compound	space group	system	observed	theory	remark	result
trigonal ReMoS3Se	P3m1	neutral antisite S on the Se sublattice, relative to the pure elements, supercell of 24 atoms	-	SevenNet-l3i5 (machine-learned potential)	doubtful: it includes the strain energy of another functional's geometry	formation energy E_f -1.32 eV
monoclinic BiMn2SbSe4I2	Cm	-	-	HSE06	-	largest local spin magnetic moment μ_spin 4.478 μB
CsScF4	I-4m2	(100) surface, 16.2 Å film	-	optB88-vdW	-	electron affinity χ 2.69 eV
dhcp Co	P63/mmc	(0001) surface, 9.9 Å film	Co (hcp, P63/mmc): work function = 5.1 eV ((0001) face, 300 K, photoemission)	AM05	-	work function 4.72 eV
4H-PbI2	-	2D slab, thickness 1 layer	PbI2 (P63mc): optical gap = 2.58 eV (nanostructure, 3 layers, 3 nm, 4 K, exciton photoluminescence peak wavelength)	r²SCAN+rVV10	-	calculated energy gap 2.95 eV
MoSi2-type AlAu2	I4/mmm	(110) facet, film 7.0 angstroms in thickness	bulk AlAu2 (phase not stated): band gap = 0 eV (metallic, no gap)	LDA	-	calculated energy gap 0.00 eV
BiSbSeTe2	Pm	-	-	PET-OMAD-S+D3(BJ) (machine-learned potential)	without LO-TO splitting	ω_max(Γ) 164 cm⁻¹
rhombohedral GaInPAs	R3m	(11-20) facet, film 4.1 angstroms in thickness	-	PBE	-	electron affinity χ 3.62 eV